Computed values

crystal & symmetry & case & functional & remark & result & lab value \\
\hline
Na4Li(CN)(CN2)2 & I4mm & - & r²SCAN & - & net magnetic moment μ 0.00 μB per atom & - \\
AgAuIn2Te4 & Pbam, No. 55 & - & r2SCAN+rVV10 & - & heat of formation -0.28 eV per atom & - \\
CsSb & P212121, No. 19 & - & HSE06 & - & calculated energy band gap 1.12 eV & band gap 0.8 eV \\
ReOF5 & P-1 & - & r2SCAN+rVV10 & - & net magnetic moment μ 0.00 μB per atom & - \\
Y8Ge3I8 & R-3m, No. 166 & - & r2SCAN+rVV10 & the magnetic order is undecided & net magnetic moment μ 0.05 μB per atom & - \\
KFeO2 & Ima2, No. 46 & - & r²SCAN & - & heat of formation -1.78 eV per atom & KFeO2 (Pbca): formation enthalpy -691 kJ/mol (298 K, thermochemical tables) \\
MgTaO3(OH) & Pm & - & r²SCAN & - & heat of formation -2.65 eV per atom & - \\
CrAs2O7 & C2, No. 5 & element: Li & r²SCAN & - & average Li insertion potential 4.73 V; Li insertion capacity 84 mAh/g & - \\
MnFeAl & P3m1, No. 156 & - & r²SCAN & - & mass density 5.76 g/cm^3; formation energy with respect to competing phases 24 meV atom⁻¹; atomization energy per atom 4.03 eV per atom; Fermi-level density of states 0.35 per eV per atom & - \\
LiCa2LuO4 & Fmm2 & - & r²SCAN & - & V/N 12.8 Å^3/atom & - \\
ZrSeS & P3m1, No. 156 & - & the RPA on formation and cohesion (on PBEsol's orbitals) & from hcp Zr & formation energy from exact exchange plus RPA correlation (EXX+RPA) -1.61 eV per atom & - \\
EuHfP2 & R-3m, No. 166 & - & r²SCAN & - & mass density 7.63 g/cm^3; formation energy with respect to competing phases -134 meV atom⁻¹; atomization energy per atom 5.35 eV per atom; Fermi-level density of states 0.48 per eV per atom & - \\
Zr2TiNS2 & P63/mmc & - & r²SCAN & - & V/N 15.0 Å^3/atom & - \\
NbI4 & Cmc21 & - & a test of r2SCAN+rVV10's magnetic order (no splitting calculated) & - & HSE06 mean altermagnetic band splitting 0.000 eV & - \\
Gd2Y3P4 & R-3m & - & r²SCAN & - & heat of formation -1.62 eV per atom & - \\
Mn3Al8O18 & R-3, No. 148 & - & r2SCAN+U & - & α_V/3 (r2SCAN+U, full QHA, 300 K) 5.7 ppm/K; r²SCAN+U fraction of the positive part of CTE(300 K) compensated by modes with γ_i < 0 0.0 % & - \\
LiBaTeF & P4/nmm, No. 129 & - & HSE06 & - & calculated energy band gap 3.38 eV & - \\
Ba2AgSb & Fm-3m, No. 225 & - & r2SCAN+rVV10 & - & calculated energy band gap 0.42 eV & - \\
TiMnPt & P4/nmm, No. 129 & double counting: fixed, kelvin: 600 & PBEsol+DMFT at 600 K with a fixed double counting & - & magnetic-ion PDOS normalized to the total DOS at the poorer DMFT gap edge (0 when the gap is absent or determined by a wide band) 0.0 % & - \\
RbPaSe3 & R-3m, No. 166 & - & HSE06 & - & calculated smallest direct gap 1.52 eV; calculated fundamental gap including spin–orbit effects 1.36 eV & - \\
CsLuMo2O8 & P-3m1, No. 164 & - & r²SCAN & - & heat of formation -2.62 eV per atom & - \\
Te2Cl & Cm, No. 8 & - & r2SCAN+rVV10 & - & heat of formation -0.33 eV per atom & - \\
vacancy-ordered double perovskite Cs2PdBr6 & Fm-3m, No. 225 & - & HSE06 & - & calculated smallest direct gap 1.54 eV & - \\
CoAs2O4 & P42/mbc & transition: Néel & r2SCAN+U fit to orders, Monte Carlo & - & Néel point from a spin-model fit to magnetic orders 46 K & - \\